## CeIr3B2 (P6/mmm)
DFT-r2SCAN results
computed bandgap energy: 0.00 eV
measured: CeIr3B2 (phase not stated): band gap = 0 eV (a metal, no gap)

## BiHgO2I (C2/c)
DFT-HSE06 results
computed bandgap energy: 2.33 eV

## NaLiTe (F-43m)
r2SCAN+rVV10 results
computed bandgap energy: 3.07 eV

## BaCu2Se2 (I4/mcm)
r2SCAN+rVV10 results
computed bandgap energy: 0.57 eV
measured: BaCu2Se2 (Pnma): band gap = 1.63 eV (diffuse reflectance)

## AgCoF3 (R-3c)
r2SCAN+U results
computed bandgap energy: 2.03 eV

## Pd3Se2S4 (P2_1/c)
DFT-HSE06 results
computed bandgap energy: 1.47 eV

## KNdS2 (R-3m)
HSEsol results
remark: 4f levels left out
computed bandgap energy: 3.02 eV

## Ba3Ta2O8 (R-3m)
an optimally tuned hybrid with spin-orbit coupling results
computed bandgap energy: 7.02 eV

## Cs2Pb2S3 (C2)
DFT-r2SCAN results
computed bandgap energy: 1.83 eV

## TlSbSeS (Pm)
r2SCAN+rVV10 results
computed bandgap energy: 0.72 eV

## CdMnTe2 (I-42d)
r2SCAN+rVV10 results
computed bandgap energy: 2.05 eV
measured: CdMnTe2 (alloy, F-43m): band gap = 2.1 eV (293 K, optical absorption edge)

## Sr2Ca2Ag (I4/mmm)
DFT-r2SCAN results
computed bandgap energy: 0.00 eV

## FePO4·H2O (C2/c)
r2SCAN+U results
computed bandgap energy: 2.33 eV

## CsBaSb (P-62m)
r2SCAN+rVV10 results
computed bandgap energy: 0.68 eV

## KSc2InSe4 (P6_3/mmc)
DFT-HSE06 results
computed bandgap energy: 1.47 eV

## NaBiTe2 (R-3m)
HSEsol results
computed bandgap energy: 1.55 eV

## monoclinic Cu2SiS3 (Cc)
DD-r2SCANH with spin-orbit coupling results
computed bandgap energy: 2.51 eV
measured: band gap = 2.56 eV (powder)

## TlYTe2 (P-3m1)
DFT-HSE06 results
computed bandgap energy: 0.42 eV

## SrAg2 (Imma)
DFT-PBE results
computed bandgap energy: 0.00 eV

## KScSn2S6 (C2/m)
G0W0 with spin-orbit coupling results
computed bandgap energy: 3.01 eV

## KMg(CO3)(HCO3) (P1)
DFT-r2SCAN results
computed bandgap energy: 4.64 eV

## Li2AgB2 (R-3m)
DFT-r2SCAN results
computed bandgap energy: 0.00 eV

## RbCr2F6 (P2/m)
r2SCAN+U results
computed bandgap energy: 0.00 eV

## NbSeI3 (P2/c)
DFT-HSE06 results
computed bandgap energy: 1.53 eV

## Cs2CdTe2 (Ibam)
DFT-PBE results
computed bandgap energy: 1.90 eV

## Cs2AgNiF6 (Pmma)
r2SCAN+U results
computed bandgap energy: 0.00 eV

## CoRu2O4 (Fd-3m)
r2SCAN+U results
computed bandgap energy: 0.00 eV

## Ge4AsPS4 (C2/m)
r2SCAN+rVV10 results
computed bandgap energy: 0.59 eV

## CsKTeI4 (P-1)
DFT-HSE06 results
computed bandgap energy: 2.29 eV

## LiAlS2 (I-42d), start: HSE06
GW (G0W0@HSE06) results
computed bandgap energy: 5.73 eV

## LiNbO3 (C2/m)
DFT-r2SCAN results
computed bandgap energy: 2.52 eV
measured: LiNbO3 (R3c): optical gap = 3.78 eV

## Cd2Mn3Fe2S8 (Cm)
r2SCAN+rVV10 results
computed bandgap energy: 1.07 eV